When orthorhombic molybdenum cobalt germanide (MoCoGe) (space group Pnma) is calculated with SevenNet-l3i5 (machine-learned potential), the frequency of the lowest Γ-point optical mode (negative values denote imaginary frequencies) is 85.81 cm⁻¹. We ran HSE06+D3 on triclinic C20H13Br2As (space group P-1) and found that its computed smallest direct gap is 3.998 eV. We ran HSE on MnCu2Ga (space group Fm-3m) (started as Fm-3m) and found that its computed electronic band gap is 0.00 eV. When monoclinic lithium magnesium yttrium sulfide (Li2MgY3S6) (space group C2/m) is calculated with r²SCAN, the compression modulus is 64 GPa. We ran GGA-PBEsol on tetragonal copper thallium sulfide (CuTlS2) (space group P-4m2) and found that its R(589 nm) is 28.14 %, its n at 589 nm is 2.471, its extinction coefficient κ (λ = 589 nm) is 1.306, its n at 193 nm is 1.763 and its extinction coefficient κ (λ = 193 nm) is 1.616. We ran r²SCAN+D3(BJ) on orthorhombic RuOCl2 (space group Immm) (at a pressure of 6 GPa) and found that its a-axis lattice constant is 3.513 Å, its b lattice parameter is 3.619 Å, its unit-cell edge length c is 10.20 Å, its mass density is 4.814 g/cm^3, its average nearest-neighbor distance is 2.086 Å and its minimum first-shell coordination distance d_min of O is 1.810 Å. Measurements on RuOCl2 (Immm) find a = 3.52 Å (on the paper's own axes). When rhombohedral ordered HgS0.25Te0.75 (space group R3m) is calculated with PET-MAD-S 1.6 (machine-learned potential), the formation energy from the elements is -0.19 eV per atom. When hexagonal zinc metatitanate is calculated with r²SCANh, the atomic volume is 10.3 Å³ per atom.